Relaxed structures from a DFT study of Cd on Zr's site in PbZrO3 (Pbam)

They can include metastable forms and reference structures, such as a clean host or a free molecule. Learned potentials proposed many of the starting structures, and made any amorphous part.

A periodic cell (CdO48Pb16Zr15), relaxed in HSE06 with forces of up to 0.13 eV/Å left:
80
Lattice="-5.9157 0 8.2202 5.9157 0 8.2202 0 11.8259 0" pbc="T T T"
O -0.294 9.091 1.771
O 0.185 2.623 1.913
Cd 1.251 4.546 2.073
Zr -1.449 7.443 2.099
O 0.039 11.723 2.546
O 0.309 6.517 2.746
Pb 1.99 7.41 3.796
Pb 1.155 1.618 3.958
O -1.355 1.748 4.123
O -1.772 7.801 4.14
Pb -1.292 10.462 4.09
O 1.695 4.008 4.231
O 1.422 9.509 4.152
Pb -1.858 4.488 4.253
O 2.596 6.313 5.607
O -3.023 5.918 5.782
O -0.028 11.709 5.789
O -0.181 5.799 6.045
O -2.932 11.794 6.004
O 2.931 11.817 6.006
Zr -1.525 1.454 6.152
Zr 4.335 1.454 6.174
Zr 1.346 4.47 6.156
Zr -1.436 7.38 6.163
Zr 1.523 10.341 6.163
Zr -4.386 10.384 6.178
O 0.176 2.821 6.428
O -2.788 3.056 6.376
O -3.191 8.708 6.38
O 3.181 3.143 6.452
O -0.134 8.905 6.475
O 2.908 8.896 6.627
O -4.17 4.792 8.126
O -1.175 1.112 8.218
O 4.732 1.145 8.224
Pb -4.756 1.629 8.233
Pb 1.189 1.581 8.24
Pb -1.904 4.318 8.243
O 1.857 4.789 8.191
O 4.185 7.024 8.229
O -1.807 7.132 8.23
Pb -4.175 7.408 8.193
Pb 1.79 7.464 8.175
Pb -1.165 10.281 8.16
Pb 4.636 10.282 8.155
O -4.663 10.615 8.237
O 1.183 10.639 8.216
Pb 4.14 4.315 8.259
O 0.21 2.839 10.034
O 3.087 2.979 9.981
O -2.662 3.04 10.114
O -3.26 8.607 10.13
O 2.738 8.694 10.066
O -0.223 9.063 10.074
Zr -1.32 7.365 10.224
Zr -4.441 10.337 10.233
Zr -1.53 1.383 10.264
Zr 4.368 1.456 10.287
Zr 1.46 4.443 10.277
Zr 1.537 10.367 10.272
O 0.093 5.957 10.354
O 3.057 11.695 10.436
O -2.944 11.738 10.457
O 0.073 0.026 10.635
O 3.14 5.793 10.606
O -2.851 5.986 10.744
Pb -1.938 4.271 12.128
O -1.322 1.748 12.341
O 1.633 4.102 12.312
O -1.653 7.858 12.309
O 1.353 10 12.334
Pb -1.143 10.361 12.312
Pb 1.107 1.501 12.386
Pb 1.813 7.481 12.399
O 0.003 11.82 14.073
O -0.132 5.891 14.24
Zr 1.319 4.484 14.366
Zr -1.455 7.429 14.378
O 0.175 2.802 14.596
O -0.178 8.975 14.58

A periodic cell (CdO48Pb16Zr15, charge -1, net moment 1 μB), relaxed in HSE06 with forces of up to 0.15 eV/Å left:
80
Lattice="-5.9157 0 8.2202 5.9157 0 8.2202 0 11.8259 0" pbc="T T T"
O -0.282 9.084 1.806
O 0.192 2.599 1.912
Cd 1.281 4.485 2.029
Zr -1.463 7.441 2.071
O 0.19 6.352 2.537
O -0.001 11.751 2.482
Pb 1.128 1.625 3.947
Pb 1.84 7.33 3.851
O -1.358 1.749 4.124
O -1.718 7.797 4.135
O 1.315 9.819 4.128
Pb -1.183 10.417 4.088
O 1.697 4.012 4.231
Pb -1.835 4.501 4.19
O -2.967 5.907 5.745
O 2.794 6.1 5.77
O -0.049 11.742 5.85
O 2.936 0.006 6.045
O -0.095 5.858 6.013
O -2.97 11.821 6.035
Zr 1.533 10.361 6.146
Zr -1.536 1.455 6.157
Zr 4.347 1.455 6.172
Zr 1.378 4.46 6.169
Zr -1.429 7.387 6.166
Zr -4.382 10.361 6.182
O 0.169 2.824 6.435
O -2.785 3.068 6.39
O -3.176 8.712 6.375
O 3.162 3.106 6.49
O -0.143 8.931 6.457
O 2.864 8.85 6.53
O -4.108 4.843 8.108
Pb 1.793 7.466 8.134
O -1.18 1.129 8.228
O 4.735 1.135 8.223
Pb -4.755 1.564 8.24
Pb 1.182 1.576 8.216
Pb 4.122 4.315 8.244
O 1.831 4.766 8.224
O -1.806 7.126 8.229
O 4.168 7.058 8.235
Pb -4.174 7.388 8.221
Pb -1.165 10.284 8.153
Pb 4.679 10.269 8.166
O -4.71 10.646 8.232
O 1.168 10.646 8.224
Pb -1.869 4.324 8.25
O 3.111 3.018 9.992
O 0.211 2.828 10.051
O -2.653 3.064 10.099
O 2.702 8.698 10.062
O -0.25 9.078 10.074
O -3.245 8.644 10.153
Zr -1.528 1.404 10.272
Zr 4.355 1.447 10.284
Zr 1.435 4.446 10.283
Zr -1.359 7.378 10.26
Zr -4.423 10.345 10.263
Zr 1.525 10.364 10.268
O 0.064 5.95 10.373
O 3.001 11.736 10.431
O -2.969 11.786 10.426
O 3.071 5.834 10.642
O 0.046 0.022 10.658
O -2.867 5.981 10.733
Pb -1.945 4.318 12.147
O -1.337 1.766 12.347
O 1.65 4.09 12.315
O -1.552 7.804 12.327
O 1.316 10 12.339
Pb -1.128 10.31 12.319
Pb 1.108 1.469 12.383
Pb 1.827 7.443 12.364
O 0.001 0.001 14.061
O -0.034 5.927 14.26
Zr 1.365 4.458 14.366
Zr -1.438 7.393 14.356
O 0.175 2.816 14.614
O -0.188 9.002 14.609

A periodic cell (CdO48Pb16Zr15, charge -2), relaxed in HSE06:
80
Lattice="-5.9157 0 8.2202 5.9157 0 8.2202 0 11.8259 0" pbc="T T T"
O -0.172 9 1.807
O 0.222 2.558 1.909
Cd 1.305 4.46 1.977
Zr -1.449 7.427 2.072
O -0.077 11.727 2.407
O -0.031 6.117 2.475
Pb 1.139 1.601 3.89
Pb 1.655 7.226 3.938
Pb -1.772 4.551 4.032
O -1.351 1.736 4.112
O -1.686 7.822 4.134
O 1.306 10.023 4.118
Pb -1.133 10.444 4.139
O 1.712 4.011 4.221
O -2.896 5.884 5.697
O 2.97 5.919 5.869
O -0.026 11.78 5.891
O 0.015 5.93 5.965
O -2.932 11.785 6.042
Zr -1.531 1.465 6.149
Zr 1.556 10.37 6.137
O 2.997 11.792 6.069
Zr 4.374 1.458 6.159
Zr 1.417 4.445 6.168
Zr -1.418 7.378 6.154
Zr -4.372 10.366 6.183
O 0.149 2.845 6.434
O -2.816 3.028 6.417
O -3.198 8.685 6.376
O 2.812 8.779 6.443
O -0.168 8.972 6.412
O 3.106 3.024 6.522
O -4.054 4.875 8.08
O -1.18 1.143 8.229
O 4.73 1.13 8.216
Pb -4.751 1.525 8.223
Pb 1.184 1.544 8.173
Pb -1.833 4.341 8.223
Pb 4.111 4.349 8.181
O 1.802 4.761 8.236
O -1.781 7.117 8.206
O 4.168 7.096 8.236
Pb -4.145 7.375 8.233
Pb 1.813 7.477 8.165
Pb -1.153 10.281 8.161
Pb 4.723 10.258 8.203
O 1.18 10.649 8.222
O -4.726 10.662 8.222
O 3.173 3.088 10.014
O 2.736 8.75 10.031
O -0.201 9.041 10.036
O 0.256 2.776 10.071
O -2.615 3.102 10.066
O -3.143 8.748 10.097
Zr -1.531 1.411 10.266
Zr 4.349 1.437 10.264
Zr 1.415 4.45 10.28
Zr -1.398 7.392 10.286
Zr -4.394 10.342 10.287
Zr 1.512 10.356 10.273
O -3.041 0.059 10.388
O 0.009 5.909 10.355
O 2.906 11.824 10.427
O 2.97 5.902 10.666
O -2.911 6.017 10.703
O -0.004 11.816 10.66
Pb -1.932 4.384 12.118
Pb 1.12 1.452 12.286
O -1.339 1.78 12.338
O 1.64 4.083 12.304
O -1.469 7.764 12.336
O 1.302 10.002 12.343
Pb 1.812 7.404 12.393
Pb -1.116 10.269 12.396
O 0.036 0.024 14.045
Zr 1.414 4.438 14.346
O 0.091 5.999 14.27
Zr -1.433 7.349 14.345
O 0.139 2.871 14.639
O -0.219 9.048 14.605

A periodic cell (CdO48Pb16Zr15, charge -1, net moment 1 μB), relaxed in HSE06:
80
Lattice="-5.9157 0 8.2202 5.9157 0 8.2202 0 11.8259 0" pbc="T T T"
O -0.174 9.001 1.802
O 0.22 2.539 1.905
Cd 1.257 4.449 1.954
Zr -1.447 7.419 2.071
O 0.013 6.15 2.449
O -0.081 11.708 2.395
Pb 1.128 1.548 3.894
Pb 1.659 7.27 3.938
Pb -1.791 4.539 4.037
O -1.357 1.726 4.114
O -1.652 7.807 4.137
O 1.296 10.016 4.118
Pb -1.139 10.422 4.143
O 1.688 3.943 4.216
O 3.099 5.769 5.747
O -2.869 5.877 5.712
O -0.032 11.77 5.912
O 0.065 5.947 5.983
O -2.945 11.794 6.042
O 3.012 11.785 6.03
Zr -1.539 1.466 6.148
Zr 1.562 10.367 6.139
Zr 4.381 1.466 6.189
Zr 1.405 4.422 6.196
Zr -1.404 7.369 6.163
Zr -4.377 10.37 6.177
O 0.142 2.849 6.439
O -2.82 3.034 6.415
O -3.193 8.69 6.359
O 2.779 8.723 6.403
O -0.17 8.977 6.422
O 3.075 2.992 6.568
O -4.043 4.897 8.091
Pb -1.151 10.281 8.127
O 4.724 1.114 8.215
O -1.199 1.159 8.238
Pb -4.744 1.52 8.232
Pb 1.211 1.538 8.17
Pb -1.824 4.369 8.23
Pb 4.119 4.355 8.179
O 1.807 4.792 8.222
O -1.793 7.104 8.221
O 4.153 7.094 8.219
Pb -4.169 7.378 8.19
Pb 1.798 7.505 8.206
Pb 4.726 10.248 8.236
O -4.721 10.657 8.222
O 1.183 10.655 8.226
O 3.173 3.09 10.008
O 2.748 8.777 10.039
O -0.193 9.031 10.018
O 0.27 2.772 10.057
O -2.615 3.123 10.1
O -3.18 8.673 10.149
Zr -1.517 1.41 10.238
Zr 4.344 1.437 10.267
Zr 1.414 4.457 10.276
Zr -1.377 7.404 10.299
Zr -4.39 10.332 10.286
Zr 1.501 10.358 10.29
O 2.867 0.028 10.438
O -3.027 0.053 10.414
O 0.01 5.904 10.364
O -0.033 0.018 10.727
O 2.986 5.897 10.656
O -2.847 5.918 10.791
Pb -2.084 4.297 12.1
Pb 1.169 1.474 12.27
O 1.64 4.097 12.306
O -1.452 7.781 12.334
O 1.293 9.993 12.347
O -1.367 2.01 12.351
Pb 1.817 7.405 12.418
Pb -1.143 10.277 12.432
O 0.022 0.051 13.997
O 0.14 6.032 14.275
Zr -1.417 7.343 14.334
Zr 1.421 4.435 14.357
O -0.227 9.052 14.603
O 0.129 2.892 14.686

A periodic cell (CdO48Pb16Zr15), relaxed in DD-RSH-CAM:
80
Lattice="-5.9157 0 8.2202 5.9157 0 8.2202 0 11.8259 0" pbc="T T T"
O -0.305 9.098 1.809
O 0.183 2.626 1.944
Cd 1.228 4.584 2.08
Zr -1.448 7.436 2.119
O 0.035 11.716 2.516
O 0.321 6.548 2.763
Pb 1.992 7.422 3.779
Pb 1.143 1.679 3.92
O -1.323 1.714 4.118
Pb -1.234 10.448 4.061
O 1.69 4.014 4.225
O -1.781 7.768 4.159
O 1.42 9.511 4.151
Pb -1.903 4.449 4.293
O 2.59 6.322 5.565
O -3.031 5.91 5.841
O -0.034 11.681 5.829
O -2.925 11.795 6.025
O 2.94 11.798 6.032
Zr -1.512 1.43 6.145
Zr 1.343 4.477 6.146
O -0.175 5.801 6.053
Zr 4.327 1.434 6.169
Zr -1.423 7.362 6.171
Zr 1.538 10.341 6.16
Zr -4.378 10.429 6.178
O -2.75 3.053 6.315
O -3.218 8.697 6.349
O 0.187 2.83 6.408
O 3.176 3.118 6.443
O -0.146 8.896 6.465
O 2.9 8.882 6.617
O -4.211 4.597 8.124
Pb 4.683 10.243 8.15
O -1.18 1.197 8.219
O 4.737 1.232 8.223
Pb -4.785 1.738 8.223
Pb -1.954 4.246 8.229
O 1.841 4.733 8.186
O 4.186 7.089 8.232
O -1.808 7.205 8.236
Pb -4.134 7.509 8.18
Pb 1.835 7.524 8.214
Pb -1.108 10.236 8.153
O -4.653 10.491 8.238
O 1.198 10.56 8.219
Pb 1.157 1.64 8.252
Pb 4.092 4.263 8.254
O 3.104 2.987 10.004
O 0.244 2.839 10.072
O -2.643 3.022 10.148
O -3.274 8.601 10.144
O 2.748 8.709 10.091
O -0.218 9.049 10.1
Zr -1.313 7.354 10.23
Zr -4.436 10.344 10.239
Zr -1.534 1.346 10.265
Zr 4.364 1.45 10.285
Zr 1.466 4.474 10.275
O 0.076 5.944 10.342
Zr 1.549 10.392 10.275
O -2.954 11.736 10.428
O 3.064 11.699 10.424
O 0.068 0.01 10.582
O 3.129 5.805 10.568
O -2.857 5.999 10.744
Pb -1.959 4.256 12.083
O -1.306 1.704 12.338
O 1.649 4.124 12.314
O -1.676 7.859 12.301
O 1.337 10.021 12.339
Pb -1.106 10.303 12.31
Pb 1.074 1.582 12.386
Pb 1.83 7.552 12.449
O 0.005 11.81 14.13
O -0.143 5.906 14.262
Zr 1.29 4.515 14.364
Zr -1.473 7.43 14.376
O 0.185 2.796 14.521
O -0.2 8.976 14.549

A periodic cell (CdO48Pb16Zr15, charge -1, net moment 1 μB), relaxed in DD-RSH-CAM with forces of up to 0.11 eV/Å left:
80
Lattice="-5.9157 0 8.2202 5.9157 0 8.2202 0 11.8259 0" pbc="T T T"
O 0.185 2.612 1.933
O -0.3 9.095 1.852
Cd 1.27 4.517 2.034
Zr -1.473 7.434 2.083
O -0.008 11.756 2.428
O 0.214 6.396 2.544
Pb 1.851 7.327 3.787
Pb 1.112 1.689 3.92
O -1.328 1.718 4.121
O 1.291 9.872 4.127
Pb -1.12 10.383 4.068
O 1.702 4.022 4.231
Pb -1.888 4.462 4.221
O -1.732 7.778 4.151
O -2.974 5.91 5.788
O 2.795 6.093 5.794
O -0.055 11.727 5.924
O -0.092 5.861 6.046
Zr 1.542 10.375 6.14
O -2.959 11.817 6.064
O 2.944 11.818 6.066
Zr -1.529 1.43 6.154
Zr 4.342 1.43 6.168
Zr 1.378 4.479 6.165
Zr -1.422 7.366 6.169
Zr -4.377 10.402 6.183
O -2.757 3.069 6.337
O -3.208 8.702 6.347
O 0.181 2.83 6.412
O -0.163 8.926 6.432
O 3.159 3.08 6.474
O 2.846 8.842 6.504
O -4.13 4.714 8.108
Pb 1.834 7.536 8.134
Pb -1.107 10.237 8.14
O -1.196 1.23 8.234
O 4.726 1.226 8.224
Pb -4.807 1.639 8.229
Pb 1.141 1.639 8.218
Pb -1.91 4.25 8.237
Pb 4.073 4.251 8.238
O 1.806 4.688 8.224
O -1.805 7.21 8.238
O 4.179 7.16 8.235
Pb -4.129 7.466 8.203
Pb 4.725 10.214 8.157
O -4.697 10.523 8.235
O 1.187 10.546 8.229
O 3.124 3.015 10.017
O 0.239 2.826 10.092
O -2.64 3.044 10.141
O 2.709 8.71 10.098
O -0.249 9.065 10.109
O -3.28 8.625 10.19
Zr -1.529 1.362 10.275
Zr 4.349 1.429 10.286
Zr 1.444 4.466 10.284
Zr -1.331 7.356 10.262
Zr -4.424 10.371 10.271
Zr 1.535 10.386 10.274
O 0.065 5.94 10.358
O 3 11.742 10.405
O -2.971 11.78 10.397
O 0.045 0.01 10.608
O 3.073 5.838 10.608
O -2.849 5.978 10.721
Pb -1.95 4.288 12.103
O -1.31 1.729 12.346
O 1.673 4.107 12.318
O -1.591 7.788 12.32
O 1.302 10.022 12.345
Pb -1.1 10.234 12.32
Pb 1.072 1.531 12.371
Pb 1.845 7.519 12.409
O 0.011 0.003 14.117
O -0.038 5.942 14.276
Zr 1.347 4.487 14.369
Zr -1.451 7.381 14.35
O 0.187 2.816 14.565
O -0.208 9.005 14.563

A periodic cell (CdO48Pb16Zr15, charge -1, net moment 1 μB), relaxed in HSE06:
80
Lattice="-5.9157 0 8.2202 5.9157 0 8.2202 0 11.8259 0" pbc="T T T"
O -0.224 9.057 1.846
O 0.217 2.543 1.915
Cd 1.248 4.438 1.959
Zr -1.457 7.415 2.068
O 0.125 6.246 2.334
O -0.055 11.732 2.41
Pb 1.126 1.554 3.885
Pb 1.658 7.308 3.86
O -1.358 1.715 4.116
Pb -1.826 4.522 4.098
O -1.623 7.771 4.135
O 1.294 10.03 4.121
Pb -1.143 10.409 4.076
O 1.704 3.971 4.214
O -2.88 5.878 5.72
O 3.097 5.773 5.848
O 0.031 5.913 6.017
O -0.069 11.735 5.951
O 3.003 11.795 6.04
Zr -1.537 1.467 6.146
Zr 1.561 10.368 6.133
O -2.971 11.817 6.052
Zr 4.379 1.463 6.196
Zr 1.412 4.436 6.194
Zr -1.398 7.37 6.166
Zr -4.378 10.363 6.176
O -3.182 8.695 6.318
O 0.154 2.833 6.434
O -2.808 3.057 6.399
O 2.803 8.749 6.414
O -0.136 8.943 6.448
O 3.07 2.98 6.586
O -4.039 4.908 8.095
Pb -1.14 10.325 8.069
O 4.731 1.096 8.218
O -1.209 1.165 8.238
Pb -4.748 1.507 8.236
Pb 1.221 1.571 8.167
Pb -1.815 4.371 8.229
Pb 4.104 4.366 8.176
O 1.801 4.782 8.233
O -1.81 7.102 8.226
O 4.165 7.132 8.22
Pb -4.201 7.343 8.191
Pb 1.792 7.508 8.178
Pb 4.696 10.228 8.213
O -4.728 10.649 8.222
O 1.187 10.659 8.23
O 3.145 3.056 9.994
O 2.734 8.764 10.046
O -0.219 9.056 10.029
O 0.244 2.803 10.06
O -2.627 3.115 10.103
Zr -1.512 1.403 10.235
O -3.225 8.63 10.194
Zr 4.337 1.438 10.261
Zr 1.418 4.455 10.278
Zr -1.367 7.406 10.282
Zr -4.395 10.335 10.278
Zr 1.491 10.351 10.281
O -3.02 0.043 10.402
O 0.038 5.932 10.357
O 2.895 11.821 10.469
O 3.034 5.863 10.641
O -0.011 0.045 10.729
O -2.817 5.898 10.783
Pb -2.069 4.256 12.063
Pb 1.183 1.43 12.282
O 1.662 4.106 12.317
O -1.435 7.77 12.331
O 1.285 9.997 12.345
O -1.383 2.005 12.357
Pb 1.81 7.415 12.445
Pb -1.14 10.235 12.444
O 0.027 0.067 13.995
O 0.156 6.043 14.28
Zr -1.434 7.322 14.329
Zr 1.411 4.43 14.368
O -0.237 9.07 14.579
O 0.12 2.9 14.698

A periodic cell (CdO48Pb16Zr15, charge -2), relaxed in HSE06 with forces of up to 0.10 eV/Å left:
80
Lattice="-5.9157 0 8.2202 5.9157 0 8.2202 0 11.8259 0" pbc="T T T"
O 0.22 2.562 1.918
O -0.225 9.054 1.854
Cd 1.301 4.449 1.976
Zr -1.464 7.428 2.064
O 0.07 6.208 2.365
O -0.057 11.747 2.409
Pb 1.653 7.285 3.822
Pb 1.131 1.633 3.89
O -1.347 1.72 4.117
Pb -1.819 4.528 4.082
O -1.657 7.792 4.134
O 1.293 10.041 4.12
Pb -1.137 10.44 4.072
O 1.714 4.029 4.214
O -2.9 5.883 5.705
O -0.068 11.738 5.939
O -0.004 5.903 6.008
O 3.002 5.885 5.954
Zr 1.551 10.373 6.127
O -2.952 11.804 6.069
O 2.983 11.8 6.078
Zr 4.372 1.449 6.156
Zr -1.533 1.465 6.151
Zr 1.415 4.451 6.165
Zr -1.406 7.378 6.157
Zr -4.373 10.366 6.182
O -3.19 8.682 6.33
O 0.164 2.822 6.417
O -2.806 3.05 6.411
O 2.824 8.787 6.44
O -0.133 8.938 6.449
O 3.102 3.01 6.532
O -4.041 4.892 8.082
Pb 1.804 7.482 8.126
Pb -1.141 10.326 8.105
O 4.735 1.12 8.22
O -1.18 1.164 8.233
Pb -4.761 1.513 8.218
Pb 1.193 1.563 8.174
Pb -1.82 4.342 8.237
Pb 4.098 4.352 8.159
O 1.789 4.736 8.244
O -1.8 7.119 8.21
O 4.177 7.138 8.232
Pb -4.175 7.338 8.216
Pb 4.703 10.246 8.187
O -4.728 10.644 8.224
O 1.184 10.652 8.223
O 3.155 3.068 10.011
O 2.72 8.741 10.039
O -0.23 9.061 10.048
O 0.251 2.788 10.098
O -2.615 3.104 10.083
O -3.202 8.696 10.17
Zr -1.53 1.409 10.269
Zr 4.342 1.443 10.257
Zr 1.418 4.455 10.279
Zr -1.395 7.39 10.269
Zr 1.502 10.348 10.263
Zr -4.4 10.35 10.279
O -3.028 0.044 10.377
O 0.017 5.92 10.354
O 2.925 11.801 10.443
O 0.015 0.013 10.653
O 3.007 5.876 10.658
O -2.883 5.989 10.697
Pb -1.931 4.378 12.103
Pb 1.115 1.441 12.269
O -1.338 1.772 12.343
O 1.667 4.087 12.316
O -1.444 7.755 12.332
O 1.291 10.009 12.341
Pb 1.814 7.42 12.426
Pb -1.112 10.224 12.394
O 0.037 0.03 14.065
O 0.116 6.009 14.284
Zr -1.435 7.337 14.34
Zr 1.411 4.431 14.355
O -0.224 9.056 14.586
O 0.131 2.882 14.657

A periodic cell (CdO48Pb16Zr15, charge -1, net moment 1 μB), relaxed in DD-RSH-CAM:
80
Lattice="-5.9157 0 8.2202 5.9157 0 8.2202 0 11.8259 0" pbc="T T T"
O 0.197 2.56 1.926
O -0.238 9.07 1.904
Cd 1.234 4.454 1.952
Zr -1.453 7.406 2.072
O 0.142 6.276 2.322
O -0.034 11.74 2.368
Pb 1.667 7.322 3.815
Pb 1.089 1.597 3.879
Pb -1.1 10.377 4.05
O -1.329 1.677 4.118
Pb -1.876 4.514 4.116
O -1.645 7.749 4.139
O 1.287 10.072 4.121
O 1.721 3.985 4.217
O -2.893 5.89 5.739
O 3.045 5.822 5.933
O 0.006 5.896 6.038
O -0.068 11.735 6.015
Zr -1.54 1.454 6.141
Zr 1.573 10.392 6.134
O -2.957 11.815 6.094
O 2.996 11.813 6.062
Zr 4.38 1.451 6.2
Zr 1.421 4.46 6.189
Zr -1.385 7.357 6.168
Zr -4.371 10.398 6.173
O -3.196 8.693 6.289
O 0.167 2.831 6.415
O -2.788 3.064 6.379
O 2.815 8.789 6.412
O -0.145 8.945 6.407
O 3.095 2.989 6.563
Pb -1.094 10.303 8.039
O -4.038 4.874 8.089
O -1.207 1.235 8.237
O 4.726 1.152 8.222
Pb -4.795 1.53 8.239
Pb 1.186 1.625 8.157
Pb -1.85 4.32 8.204
Pb 4.058 4.317 8.198
O 1.778 4.687 8.243
O -1.814 7.158 8.226
O 4.182 7.219 8.228
Pb -4.158 7.377 8.173
Pb 1.84 7.568 8.164
Pb 4.737 10.181 8.201
O -4.719 10.558 8.22
O 1.198 10.577 8.232
O 3.14 3.032 10.021
O 0.248 2.814 10.123
O -2.639 3.079 10.111
O 2.731 8.758 10.07
O -0.222 9.047 10.067
Zr -1.527 1.365 10.221
O -3.249 8.604 10.211
Zr 4.324 1.421 10.265
Zr 1.411 4.483 10.282
O 0.041 5.942 10.342
Zr -1.349 7.406 10.286
Zr -4.392 10.344 10.274
Zr 1.498 10.356 10.285
O -3.002 0.011 10.368
O 2.909 11.799 10.45
O 3.048 5.848 10.613
O 0.012 0.062 10.677
O -2.804 5.877 10.777
Pb -2.07 4.203 12.006
Pb 1.127 1.496 12.213
O -1.367 1.981 12.349
O 1.675 4.127 12.323
O -1.459 7.75 12.333
O 1.28 10.028 12.348
Pb 1.848 7.478 12.48
Pb -1.111 10.171 12.48
O 0.025 0.061 14.049
O 0.118 6.01 14.29
Zr -1.443 7.296 14.332
Zr 1.394 4.442 14.373
O -0.24 9.06 14.534
O 0.139 2.89 14.691

A periodic cell (CdO48Pb16Zr15, charge -2), relaxed in DD-RSH-CAM with forces of up to 0.11 eV/Å left:
80
Lattice="-5.9157 0 8.2202 5.9157 0 8.2202 0 11.8259 0" pbc="T T T"
O 0.205 2.58 1.937
O -0.235 9.064 1.903
Cd 1.285 4.472 1.967
Zr -1.467 7.427 2.066
O 0.079 6.24 2.342
O -0.048 11.748 2.358
Pb 1.648 7.301 3.759
Pb 1.105 1.696 3.89
O -1.316 1.679 4.119
Pb -1.868 4.517 4.094
O -1.676 7.766 4.139
O 1.282 10.089 4.12
Pb -1.094 10.425 4.052
O 1.711 4.055 4.216
O -2.911 5.891 5.724
O -0.02 5.891 6.04
O 2.984 5.896 6.027
O -0.07 11.728 6.005
Zr -1.534 1.45 6.149
Zr 1.564 10.391 6.128
O -2.946 11.807 6.098
O 2.979 11.81 6.099
Zr 4.372 1.433 6.155
Zr 1.414 4.47 6.166
Zr -1.391 7.368 6.156
Zr -4.365 10.399 6.18
O -3.203 8.68 6.307
O 0.179 2.817 6.384
O -2.783 3.057 6.378
O 2.827 8.807 6.423
O -0.14 8.938 6.418
O 3.116 3.005 6.507
O -4.044 4.832 8.077
Pb 1.849 7.544 8.108
Pb -1.09 10.292 8.092
O 4.727 1.197 8.224
O -1.188 1.256 8.234
Pb -4.812 1.542 8.213
Pb 1.159 1.617 8.177
Pb -1.858 4.287 8.223
Pb 4.052 4.29 8.171
O -1.802 7.182 8.209
O 4.192 7.232 8.236
Pb -4.135 7.387 8.2
Pb 4.749 10.198 8.173
O -4.71 10.541 8.225
O 1.199 10.566 8.223
O 1.765 4.637 8.252
O 3.153 3.05 10.04
O -2.615 3.086 10.125
O 2.716 8.741 10.068
O -0.239 9.056 10.084
O 0.259 2.797 10.154
O -3.235 8.671 10.19
O -3.008 0.019 10.346
Zr -1.536 1.377 10.266
Zr 4.335 1.427 10.263
Zr 1.413 4.476 10.282
O 0.009 5.915 10.344
Zr -1.379 7.381 10.272
Zr -4.396 10.368 10.278
Zr 1.509 10.36 10.268
O 2.939 11.784 10.422
O 0.04 0.034 10.583
O 3.013 5.865 10.629
O -2.878 5.988 10.684
Pb -1.954 4.357 12.054
Pb 1.075 1.503 12.216
O -1.309 1.727 12.342
O 1.681 4.106 12.319
O -1.458 7.734 12.336
O 1.282 10.046 12.345
Pb -1.086 10.155 12.425
Pb 1.854 7.474 12.453
O 0.032 0.017 14.146
O 0.09 5.985 14.295
Zr -1.434 7.31 14.343
Zr 1.396 4.442 14.362
O -0.227 9.042 14.541
O 0.151 2.867 14.635
